Simulation summary

compound, symmetry, functional, calculated smallest direct gap [eV], experiment
Eu2ZnGe2OS6, #113, HSE06, 2.01, "band gap = 2.35 eV (powder, diffuse reflectance)"
Cs3Bi2Br9, P-3m1, HSE06, 3.33, "optical gap = 2.58 eV (layered vacancy-ordered triple perovskite, powder, 300 K, diffuse reflectance)"